YFO (YFeO3) [Pm-3m]; DFT-PBEsol (remark: without LO-TO splitting); top zone-centre optical mode: 749 1/cm
ZrNbN2 [P-6m2], +1.5% uniaxial strain along [11-20]; DFT-PBE (remark: without LO-TO splitting); top zone-centre optical mode: 623 1/cm
GeSi3O8 [C2], at 4 GPa; DFT-PBEsol (remark: without LO-TO splitting); top zone-centre optical mode: 1118 1/cm
Ga3NP2 [P3m1]; PET-OMat-S (machine-learned potential) (remark: without LO-TO splitting); top zone-centre optical mode: 549 1/cm
zirconium orthogermanate (ZrGeO4) [P21]; SevenNet-0 (machine-learned potential) (remark: doubtful: it relaxed to a cell whose proportions differ from the given one's by over 8%; without LO-TO splitting); top zone-centre optical mode: 727 1/cm [experiment: ZrGeO4 (I41/a): highest zone-centre phonon 802 cm⁻¹ (powder, Raman spectroscopy)]
cubic scandium(III) nitride; DFT-PBE (remark: without LO-TO splitting); top zone-centre optical mode: 285 1/cm [experiment: ScN (Fm-3m): highest zone-centre phonon 340.7 cm⁻¹ (film, spectroscopic ellipsometry)]
K2Be2AsSb [P-6m2]; DFT-PBE (remark: doubtful; without LO-TO splitting); top zone-centre optical mode: 755 1/cm
GaAlNSb [Pmc21]; PET-OMat-S (machine-learned potential) (remark: without LO-TO splitting); top zone-centre optical mode: 647 1/cm
RbZn4As3 [P4/mmm], +0.75% equibiaxial strain in (001); PET-OMat-S (machine-learned potential) (remark: without LO-TO splitting); top zone-centre optical mode: 209 1/cm
Ca2ZrSnO6 [Pmm2]; rigid-ion Morse (force field) (remark: without LO-TO splitting); top zone-centre optical mode: 968 1/cm
Ni3AgBi [P-6m2]; MACE-MPA-0 (machine-learned potential) (remark: without LO-TO splitting); top zone-centre optical mode: 222 1/cm
aurous bromide (AuBr), nanosheet; DFT-r2SCAN (remark: without LO-TO splitting); top zone-centre optical mode: 240 1/cm